Calculated properties

compound & space group & lab value & theory & volume [Å³/atom] \\
\hline
pseudobrookite-type magnesium dititanate & - & volume = 11.37 Å³/atom (diffraction) & DFT (PBE) & 11.7 \\
cubic BaCuInH$_{6}$ (barium copper indium hydride) & F$\bar{4}$3m & - & MACE-MPA-0 (machine-learned potential) & 13.0 \\